- ordered Cd0.75Zn0.25S0.5Se0.5 in No. 6: GGA-PBE lattice constant a 6.905 Å, lattice constant b 4.183 Å, lattice constant c 7.281 Å, density 4.932 g/cm³, mean distance to the nearest neighbour 2.514 Å, β of the conventional cell 90.05 °
- Cr3TiO6 in No. 146: GGA-PBE lattice constant a 4.982 Å, lattice constant c 13.93 Å, density 4.988 g/cm³, mean distance to the nearest neighbour 1.973 Å
- CuBa2Tl2O6 in No. 64: GGA-PBE lattice constant a 5.513 Å, lattice constant b 23.84 Å, lattice constant c 5.580 Å, density 7.635 g/cm³, mean distance to the nearest neighbour 2.152 Å, shortest distance from Tl to its first shell of neighbours 2.031 Å; vs measured: a = 5.465, b = 23.246, c = 5.497 Å (diffraction, on the paper's own axes); CuBa2Tl2O6 (I4/mmm): density 8.06 g/cm³
- Ni2Co2GdB in No. 35: PBE+U lattice constant a 5.000 Å, lattice constant b 8.673 Å, lattice constant c 6.910 Å
- rutile SnO2 in No. 136: r²SCAN lattice constant a 4.760 Å, lattice constant c 3.201 Å, density 6.902 g/cm³, mean distance to the nearest neighbour 2.059 Å; vs measured: a = 4.738 Å (rutile (cassiterite), ceramic, X-ray diffraction), density 6.994 g/cm³ (rutile)
- Pb2SO5 in No. 12: GGA-PBE lattice constant a 14.01 Å, lattice constant b 5.807 Å, lattice constant c 7.203 Å, density 6.566 g/cm³, mean distance to the nearest neighbour 1.811 Å, β of the conventional cell 114.7 °; vs measured: a = 13.769, b = 5.698, c = 7.079 Å (X-ray diffraction, on the paper's own axes), density 6.92 g/cm³ (lanarkite, single crystal, flotation)
- SnWS4 in No. 187: PBE+D3(BJ) lattice constant a 3.361 Å, lattice constant c 11.97 Å, density 6.109 g/cm³, mean distance to the nearest neighbour 2.500 Å
- ZrS3 in No. 11, (001)-plane biaxial strain: +2%: r2SCAN+D3(BJ) lattice constant a 5.239 Å, lattice constant b 3.706 Å, lattice constant c 8.888 Å, density 3.636 g/cm³, mean distance to the nearest neighbour 2.340 Å, shortest distance from S to its first shell of neighbours 2.065 Å; vs measured: ZrS3 (P21/m): a = 5.134, b = 3.636, c = 9.003 Å (powder XRD, on the paper's own axes); unstrained ZrS3 (monoclinic, P21/m): density 3.66 g/cm³ (298 K)
- ordered GeS0.25Se0.5Te0.25 in No. 6, +2% uniaxial strain parallel to [100]: rev-vdW-DF2 lattice constant a 4.552 Å, lattice constant b 3.891 Å, lattice constant c 11.05 Å, density 5.160 g/cm³, mean distance to the nearest neighbour 2.557 Å, shortest distance from S to its first shell of neighbours 2.413 Å
- WMo2 in P-3m1: GGA-PBEsol lattice constant a 2.975 Å, lattice constant c 12.44 Å, density 13.10 g/cm³, mean distance to the nearest neighbour 2.687 Å
- Ga2InAs3 in No. 44, +1.5% uniaxial strain parallel to [001]: GGA-PBE lattice constant a 4.140 Å, lattice constant b 12.43 Å, lattice constant c 5.992 Å, density 5.158 g/cm³, mean distance to the nearest neighbour 2.520 Å, shortest distance from In to its first shell of neighbours 2.650 Å
- Bi2SnTe4 in No. 119, 4 GPa: GGA-PBE lattice constant a 6.154 Å, lattice constant c 12.12 Å, density 7.575 g/cm³, mean distance to the nearest neighbour 3.045 Å, shortest distance from Bi to its first shell of neighbours 3.053 Å, longest distance from Bi to its first shell of neighbours 3.154 Å; vs measured: Bi2SnTe4 (trigonal, R-3m) at ambient pressure: density 7.49 g/cm³ (calculated from lattice parameters)
- SnRu2Sr3O9 in No. 65, (001)-plane biaxial strain: +0.75%: GGA-PBE lattice constant a 5.733 Å, lattice constant b 17.17 Å, lattice constant c 4.003 Å, density 6.132 g/cm³, mean distance to the nearest neighbour 2.165 Å, shortest distance from Sn to its first shell of neighbours 2.002 Å
- Al2NiRu in No. 99: GGA-PBE lattice constant a 2.999 Å, lattice constant c 17.20 Å, density 6.880 g/cm³, mean distance to the nearest neighbour 2.543 Å, shortest distance from Ru to its first shell of neighbours 2.538 Å, longest distance from Ru to its first shell of neighbours 3.052 Å
- ordered In0.4Ga0.6P in No. 160: GGA-PBEsol lattice constant a 3.967 Å, lattice constant c 48.83 Å, density 4.444 g/cm³, mean distance to the nearest neighbour 2.400 Å, shortest distance from In to its first shell of neighbours 2.485 Å, longest distance from In to its first shell of neighbours 2.540 Å
- InNO4 in No. 154, -3% uniaxial strain parallel to [11-20]: GGA-PBE lattice constant a 4.426 Å, lattice constant c 11.12 Å, density 5.190 g/cm³, mean distance to the nearest neighbour 1.518 Å, shortest distance from N to its first shell of neighbours 1.376 Å, longest distance from N to its first shell of neighbours 1.396 Å